TiSi₃C₄ [P3m1], uniaxially strained by -1.5% along [112̄0]
functional: GFN1-xTB (tight binding)
cell volume per atom: 11 Å³/atom

ZrSi₃O₈ [P3], uniaxially strained by +0.8% along [0001]
functional: rigid-ion Morse (force field)
cell volume per atom: 19 Å³/atom

ZnCd3Te4 [P-43m], -2.4% uniaxial strain along [110]
functional: bond-order (force field)
cell volume per atom: 32 Å³/atom

Al₆Sb₅As [Pm], uniaxially strained by -3% along [100]
functional: DFT (PBEsol)
cell volume per atom: 28 Å³/atom

TaSnS4 [P2/m]
functional: PBE+D3(BJ)
cell volume per atom: 21 Å³/atom

Mg3SSeTe [P3m1]
functional: r2SCAN meta-GGA
cell volume per atom: 27 Å³/atom

ordered In₀.₅Ga₀.₁₂₅Al₀.₃₇₅N [Cm], under biaxial strain of +0.5% in the (001) plane
functional: PET-OMat-S (machine-learned potential)
cell volume per atom: 13 Å³/atom

monoclinic InGaO3 [C2/m], -1.5% uniaxial strain along [010]
functional: PBE+D4
cell volume per atom: 13 Å³/atom
observed: unstrained InGaO3 (P63/mmc): volume = 11.42 Å³/atom (diffraction)

strontium titanium ruthenium oxide (Sr₂TiRuO₆) [P4/mmm], at a pressure of 2 GPa
functional: DFT (PBE)
cell volume per atom: 12 Å³/atom

ordered Mg₀.₇₅Zn₀.₂₅O [C2/m]
functional: DFT (PBE)
cell volume per atom: 10 Å³/atom

TaAl [P-6m2]
functional: PET-OMat-S (machine-learned potential)
cell volume per atom: 17 Å³/atom

PtTa₄C₄Sn [P3m1], at a pressure of 1.5 GPa
functional: LAK
cell volume per atom: 16 Å³/atom

In3NPAs [P3m1], -0.75% uniaxial strain along [0001]
functional: PET-OMat-S (machine-learned potential)
cell volume per atom: 24 Å³/atom

ordered Sn₀.₂₅Si₀.₇₅O₂ [P3], under biaxial strain of -3% in the (0001) plane
functional: rigid-ion Morse (force field)
cell volume per atom: 18 Å³/atom

lead zinc telluride (PbZnTe₂) [P3m1]
functional: r2SCAN+rVV10
cell volume per atom: 36 Å³/atom

barium lanthanum iron oxide (BaLaFe₂O₆) [Fm3̄m]
functional: SevenNet-l3i5 (machine-learned potential)
cell volume per atom: 13 Å³/atom

lanthanum scandium niobium oxide (LaScNb₂O₈) [I4̄], uniaxially strained by -3% along [001]
functional: MACE-MPA-0 (machine-learned potential)
cell volume per atom: 13 Å³/atom

NaCl-type indium(II) selenide
functional: r2SCAN meta-GGA
cell volume per atom: 25 Å³/atom

LiCuTi4S8 [F-43m]
functional: r2SCAN meta-GGA
cell volume per atom: 18 Å³/atom

SnPbSSe [R3m], under biaxial strain of +0.8% in the (0001) plane
functional: PET-MAD-S 1.6 (machine-learned potential)
cell volume per atom: 27 Å³/atom

Sr2TiSnO6 [P4/mmm]
functional: DFT-LDA
cell volume per atom: 12 Å³/atom

palladium niobium selenide (Pd₃Nb₂Se₈) [Pbam], at a pressure of 1.5 GPa
functional: DFT (PBEsol)
cell volume per atom: 21 Å³/atom

indium copper oxide (InCuO) [Cmme], at a pressure of 6 GPa
functional: PBE+D3(BJ)
cell volume per atom: 15 Å³/atom

SnHfSiGeO₈ [Imm2]
functional: DFT (PBEsol)
cell volume per atom: 10 Å³/atom